DFT results

eta-Ti4Ni2O by r2SCAN -> bulk modulus 170 GPa
hexagonal Mn3Sn (P6_3/mmc) by r2SCAN+D3 -> longitudinal speed of sound 4.24 km/s, transverse speed of sound 2.44 km/s, Debye temperature 318 K
Li2O (Fm-3m) by optB88-vdW -> formation energy -2.1 eV/atom; vs measured: formation enthalpy -596 kJ/mol, or -2.06 eV/atom (298 K)
sillenite-type Bi12GeO20 by revPBE+D3 (remark: of the electrons alone, at long wavelengths) -> refractive index 2.53, birefringence 0.000; vs measured: refractive index 2.54 (single crystal, at 660 nm)
orthorhombic cesium thiocyanate (Pnma) by LDA -> lattice constant a 7.658 Å, lattice constant b 6.026 Å, lattice constant c 8.108 Å; vs measured: a = 7.978, b = 6.332, c = 8.332 Å (diffraction, on the paper's own axes)
cubic cesium silver bismuth bromide (Fm-3m) by HSE06 -> formation energy -1.2 eV/atom
hexagonal Sc2Al (P6_3/mmc) by vdW-DF3-opt2 -> spin moment of Sc 0.00 μB
helvite (Be3Mn4Si3O12S) by RPBE -> isotropic shear modulus 44.9 GPa, isotropic Young's modulus 118 GPa, isotropic Poisson's ratio 0.310, elastic constant C11 152 GPa, elastic constant C12 79.1 GPa, elastic constant C13 79.1 GPa
monoclinic ZrO2 (P21/c) by LDA -> computed band gap 3.6 eV; vs measured: band gap 5.5 eV
dhcp lanthanum by PBE+D3 -> volume 34 Å³/atom; vs measured: volume 37.42 Å³/atom (diffraction)
B1 cesium fluoride by MS2 -> lattice constant a 6.020 Å; vs measured: a = 6.01 Å (cF8)
trigonal CTGS (P321) by r2SCAN -> formation energy -2.9 eV/atom